Simulation summary

1. MgAl7 (Fm-3m): r²SCAN atomic volume 16.6 Å^3/atom
2. spinel zinc thiochromite: r²SCAN atomic volume 17.9 Å^3/atom; vs lab value: volume 17.78 Å³/atom (diffraction)